Calculated properties

Compound  Symmetry  Case  observed  Functional  Remark  Result
LaSn<sub>2</sub>BiO<sub>6</sub> (lanthanum tin bismuth oxide)  R-3  in the LaSn<sub>2</sub>TaO<sub>6</sub> lattice  -  PBE0@PBE  -  computed band gap 3.10 eV
Ti  Pm-3n  -  -  DFT (r2SCAN)  -  net moment 0.92 μB per atom
Li<sub>8</sub>TeSe<sub>3</sub>O<sub>16</sub>  P2  -  -  DFT (LDA)  -  energy of formation -1.65 eV per atom
hexagonal molybdenum disilicide  -  +1.6% isotropic strain within the (10-10) plane  unstrained MoSi2 (I4/mmm): volume 13.42 Å³/atom (diffraction)  DFT (r2SCAN)  -  volume 13.7 Å³ per atom
AlB<sub>4</sub>NP<sub>4</sub>  R3m  at 5 gigapascals  -  SG4  -  volume 11.0 Å³ per atom
InGa<sub>2</sub>BP<sub>4</sub>  P1  -  -  DFT-PBEsol  -  energy relative to the Amm2 order -11.28 meV/atom
chromium gallium carbide MAX phase  -  -1% isotropic strain within the (0001) plane  -  PET-MAD-S 1.6 (machine-learned potential)  -  energy relative to the unstrained cell 2.753 meV/atom; mean in-plane stress, positive in tension -4.022 GPa
AuPb intermetallic  P6<sub>3</sub>/mmc  -  -  WC+SOC  -  density of states within about 0.2 eV of the Fermi level 0.354 states/eV per atom; mean Fermi velocity 10.47 10⁵ m/s
RbKCu2C4  P-4m2  -  -  PET-OMAD-S (machine-learned potential)  -  volume 23.0 Å³ per atom
In<sub>3</sub>GaAl<sub>2</sub>N<sub>6</sub> (indium gallium aluminum nitride)  Cm  -  -  PET-MAD-S 1.6 (machine-learned potential)  -  volume 12.9 Å³ per atom
CaFeOTe  Cmcm  -  -  DFT-PBEsol  -  energy of formation -1.36 eV per atom
Sr<sub>3</sub>Bi<sub>2</sub>Se<sub>6</sub> (strontium bismuth selenide)  R-3m  +2.4% strain applied along the [1-100] axis  -  r2SCAN+D3(BJ)  -  volume 30.0 Å³ per atom
Cs<sub>2</sub>PdF<sub>3</sub>Br  Amm2  -2.25% biaxial (001) strain at constant perpendicular cell length  -  hybrid DFT (HSE06)  -  computed smallest direct gap 3.397 eV; energy relative to the unstrained cell 4.891 meV/atom; mean in-plane stress, positive in tension -1.125 GPa
Hf<sub>3</sub>O (hafnium oxide)  R32  -  -  DFT-PBEsol  -  density 13.76 g/cm³; lattice constant a 5.510 Å
SrNiCuAu intermetallic  Pm  +1% isotropic strain within the (100) plane  -  PET-OMat-S (machine-learned potential)  -  energy relative to the unstrained cell 1.209 meV/atom; mean in-plane stress, positive in tension 0.906 GPa
trigonal Ge<sub>2</sub>Bi<sub>2</sub>Te<sub>5</sub>  -  -0.8% isotropic strain within the (0001) plane  -  DFT (LDA)  -  volume 29.5 Å³ per atom
C<sub>8</sub>H<sub>4</sub>N<sub>2</sub>S<sub>2</sub>  P2<sub>1</sub>/c  -  -  DFT (LDA)  -  hole mass (harmonic mean over directions) 2.591 m_e
ordered In<sub>0.5</sub>Ga<sub>0.5</sub>Se  P4<sub>2</sub>/m  -  -  hybrid DFT (HSE06)  -  computed smallest direct gap 2.447 eV; median energy of the optical transitions 5.310 eV
C15 NbCo<sub>2</sub>  -  uniaxial [001] strain of +3%, laterally clamped  unstrained NbCo2 (MgCu2 type, Fd-3m): band gap 0 eV (a metal, no gap)  DFT (r2SCAN)  -  computed band gap 0.00 eV
Ag<sub>3</sub>Au<sub>3</sub>O<sub>4</sub> (silver gold oxide)  R-3m  -  -  DFT (r2SCAN)  -  density of states within about 0.2 eV of the Fermi level 0.695 states/eV per atom
Ti2NbVSi4  Pmmm  -3% biaxial strain in the (010) plane  -  OFR2  -  density of states within about 0.2 eV of the Fermi level 0.447 states/eV per atom; energy relative to the unstrained cell 31.21 meV/atom; mean in-plane stress, positive in tension -12.65 GPa
C<sub>14</sub>H<sub>10</sub>N<sub>2</sub>  P2<sub>1</sub>/c  at 0.5 gigapascals  -  SCC-DFTB+LJ (tight binding)  -  computed smallest direct gap 2.952 eV
WMo2S4Se2  P-6m2  -  -  TPSSh  -  computed band gap 1.15 eV
Cs<sub>2</sub>NiTeO<sub>6</sub>  P-3m1  at 8 gigapascals  -  SCAN  -  computed band gap 1.86 eV
Zr<sub>6</sub>FeAl<sub>2</sub> intermetallic  P-62m  -  -  revTPSS  -  density of states within about 0.2 eV of the Fermi level 1.131 states/eV per atom
Pt<sub>6</sub>FeCo<sub>5</sub> intermetallic  Immm  in the Mn<sub>6</sub>FeCo<sub>5</sub> lattice  -  DFT-PBEsol  -  computed band gap 0.00 eV
Li<sub>2</sub>InScSSe<sub>3</sub>  P1  -  -  PET-OMat-S (machine-learned potential)  without LO-TO splitting  top optical phonon 330 cm⁻¹
Ni<sub>2</sub>PdAl intermetallic  P4/mmm  -  -  DFT-PBEsol  -  density of states within about 0.2 eV of the Fermi level 0.900 states/eV per atom; mean Fermi velocity 2.639 10⁵ m/s; spin polarisation near the Fermi level -36.86 %; largest spin moment on one atom 0.293 μB
MgAlInHfO<sub>6</sub>  R3  -  -  r2SCAN+rVV10  -  energy of formation -3.07 eV per atom
BaSrCa2P2O  I4mm  -  -  DFT (r2SCAN)  -  mean electron mass 0.28 electron masses
C<sub>11</sub>H<sub>20</sub>N<sub>2</sub>O<sub>3</sub>  P1  -  -  DD-r2SCANH  -  computed band gap 8.67 eV
ordered Si<sub>0.5</sub>Ge<sub>1.5</sub>N<sub>2</sub>O  P1  -  -  hybrid DFT (HSE06)  doubtful: two programs disagree under PBEsol  energy of formation -0.94 eV per atom